Al₂PAs [R3m, #160], (112̄0) face, 5.9 Å thick | r²SCAN | electron affinity (EA): 5.12 eV
Al₄As₃Sb [Pmm2, #25] | GGA-PBE | V/N: 25.1 Å3/atom
ZrTe2 [P-3m1], sheet, 1 layer | LDA | DOS within ~0.2 eV of E_F: 0.339 states/eV per atom
Fe [Fm3̄m, #225], (1 1 1) face, 9.8 Å thick | GGA-PBE (remark: doubtful: it includes the strain energy of another functional's geometry) | surface energy: 3.00 J/m^2 [measured: Fe (phase not stated): mean surface energy 2.1 J/m² (generally measured just below melting point)]
Al₃Cu [C2/m, #12], (0 1 0) face, 7.0 Å thick | GGA-PBE (remark: doubtful: it includes the strain energy of another functional's geometry) | surface energy: 1.08 J/m^2
rhombohedral Bi₂Se₃, two-dimensional crystal, 1 monolayer | LDA | electron band mass: 0.10 m_0
GaNiPdAs [Pmn2₁, #31], (1 0 0) face, 7.0 Å thick | r2SCAN+rVV10 (remark: doubtful: it includes the strain energy of another functional's geometry) | surface energy: 1.48 J/m^2
Ga₂PAs [Cm, #8], neutral point defect V_{P} (site 1 of 2), pure-element reservoirs, 32-atom supercell | GGA-PBE | ΔE_f: 3.22 eV
GeSiO4 [C2221], (110) surface, 5.0 Å film | GGA-PBEsol | electron affinity (EA): 4.16 eV
CdAgLi₂ [F4̄3m, #216], (1 1 0) face, 9.1 Å thick | GGA-PBE | work function: 3.78 eV
SnPb₃O₄ [Pm, #6], two-dimensional crystal, 1 monolayer | PBE0@PBE | calculated band-gap energy: 3.93 eV
alpha-Ga, (0 1 0) face, 3.9 Å thick | PET-MAD-S 1.6 (machine-learned potential) | surface energy: 0.70 J/m^2 [measured: Ga (Cmce): mean surface energy 0.77 J/m² (293 K)]
AlNi₂Sb [Pmm2, #25] | GGA-PBE (remark: without LO-TO splitting) | highest optical phonon frequency at Γ: 312 cm-1
TaW3 [Fm-3m] | GGA-PBE | V/N: 16.4 Å3/atom
Sn₂S₃Se [Cm, #8] | r2SCAN+D3(BJ) | calculated direct band gap: 1.580 eV
ThCr2Si2-type Rh₂BaAs₂, (1 0 1) face, 3.8 Å thick | r²SCAN | work function: 4.33 eV
Si₅CGe₄ [R3m, #160] | GGA-PBEsol | V/N: 19.0 Å3/atom
1T-HfSe₂, point defect Nb_{Hf}, 1 in every 9 substituted | PBE+D3(BJ) (remark: doubtful) | net spin magnetic moment per cell: 0.379 μB | largest on-site spin moment: 0.165 μB
β-TaNO [P2₁/c, #14] | SevenNet-0+D3(BJ) (machine-learned potential) | V/N: 10.7 Å3/atom [measured: volume 10.66 Å³/atom (diffraction)]
Zn₂MgO₃ [Cmc2₁, #36], (0 1 0) face, 17.0 Å thick | GGA-PBE | mean distance to the closest neighbouring atom: 1.956 Å | film thickness (nucleus to nucleus): 14.99 Å | separation of the closest pair of atoms: 1.846 Å
4H-ZnSe, (101̄0) face, 3.5 Å thick | HSE06@PBE | calculated band-gap energy: 3.17 eV [measured: bulk ZnSe (phase not stated): band gap 2.7 eV (300 K, direct; zincblende and wurtzite not distinguished)]
Sb4SeTe5 [Cm], sheet, 2 layers | PBE+D3(BJ) (remark: doubtful) | electron affinity (EA): 4.62 eV
Cd₂SeS [Pmn2₁, #31] | GGA-PBEsol | ρ: 5.268 g/cm^3 | mean distance to the closest neighbouring atom: 2.551 Å | cell length a: 4.214 Å | lattice parameter b: 7.314 Å | lattice parameter c: 6.870 Å | mean nearest-neighbour (NN) distance of cadmium for a coordination number of 4: 2.582 Å
wurtzite InSb [P63mc], (11-20) surface, 9.2 Å film | PET-OMat-S+D3(BJ) (machine-learned potential) | surface energy: 0.49 J/m^2
FeCoSi4 [C2/m] | GGA-PBEsol | separation of the closest pair of atoms: 2.297 Å
C11b Ni₂Ta, (1 1 0) face, 4.5 Å thick | GGA-PBE | mean distance to the closest neighbouring atom: 2.448 Å | film thickness (nucleus to nucleus): 2.178 Å | separation of the closest pair of atoms: 2.448 Å
zinc blende ZnTe, (1 1 0) face, 17.5 Å thick | GGA-PBE | surface energy: 0.24 J/m^2 [measured: surface energy 0.56 J/m² ((110) face, fracture energy, fracture experiments)]
ZnSiO₃ [R32, #155], point defect Ga_{Si}, 1 in every 8 substituted | GGA-PBEsol | substitution energy E_sub: 3.55 eV
MoWN₂ [P3m1, #156], neutral point defect Mo_{W} (site 1 of 2), in-plane strain: -2% biaxial, plane: (0001), cell size: 32 atoms, μ_i = μ_i(pure element) | PW91 (remark: doubtful: it includes the strain energy of another functional's geometry) | ΔE_f: -0.31 eV
ZnPb [P4/mmm] | GGA-PBE (remark: doubtful: the cell and its end members may not have kept one structure) | mixing energy relative to Pb and Zn in the Fm3̄m structure: 151.0 meV atom⁻¹
AlGaIn₂N₄ [I4̄, #82], point defect Sn_{In} (site 2 of 2), 1 in every 8 substituted | PET-MAD-S 1.6 (machine-learned potential) | substitution energy E_sub: 0.08 eV
fcc In | GGA-PBE | cell length a: 4.801 Å | ρ: 6.893 g/cm^3 | mean distance to the closest neighbouring atom: 3.395 Å | mean nearest-neighbour (NN) distance of indium for a coordination number of 12: 3.395 Å [measured: In (distorted cubic close-packed, I4/mmm): density 7.29 g/cm³ (298 K)]